Simulation summary

| Compound | Symmetry | Case | Theory | Remark | Calculated bandgap [eV] | measured |
|---|---|---|---|---|---|---|
| Ta$_{2}$Nb$_{2}$AsSb$_{3}$ | Pmm2, #25 | - | HSEsol | - | 0.00 | - |
| Ga$_{2}$Al$_{3}$P$_{4}$As | Imm2, #44 | (010) plane strained biaxially by +2.4% | HISS | - | 2.34 | - |
| Sr$_{2}$TiRuO$_{6}$ | I4/m, #87 | at p = 10 GPa | hybrid DFT (HSE06) | - | 0.00 | - |
| BaAu$_{2}$HfSe$_{3}$S | P1, #1 | at the lattice parameters of BaAg$_{2}$HfSe$_{3}$S | DD-RSH-CAM | - | 1.39 | - |
| Sc3NiGa3Si2 | P-62m | - | r2SCAN-L | - | 0.00 | - |
| 1T-silicon ditelluride | P$\bar{3}$m1, #164 | - | M06-SX | - | 0.00 | - |
| Li$_{2}$NbPO$_{6}$ | R$\bar{3}$, #148 | - | r2SCANh | - | 4.54 | - |
| NbPd2Zn3 | P4mm | - | mBEEF | - | 0.00 | - |
| PtS | P42/mmc | - | SG4 | - | 0.49 | optical gap = 0.8 eV (300 K, direct) |
| yttrium orthoaluminate | R$\bar{3}$c, #167 | - | DFT (r2SCAN) | - | 5.67 | - |
| RbLiI$_{2}$O$_{6}$ | Pm, #6 | - | hybrid DFT (HSE06) | - | 4.82 | - |
| calcium zinc oxysulfide | P6$_{3}$mc, #186 | - | SCAN0 | - | 5.07 | band gap = 4.27 eV (powder, diffuse reflectance) |
| YAuAgAl | F$\bar{4}$3m, #216 | - | DFT (PBEsol) | - | 0.00 | - |
| Mn$_{2}$OsC$_{6}$As$_{6}$ | P$\bar{3}$1m, #162 | - | hybrid DFT (HSE06) | doubtful | 0.22 | - |
| Ba$_{2}$SrWO$_{6}$ | C2/m, #12 | - | DFT (r2SCAN) | - | 3.32 | - |
| Sn2Pb4SiO8 | I-4m2 | - | DFT (r2SCAN) | - | 2.02 | - |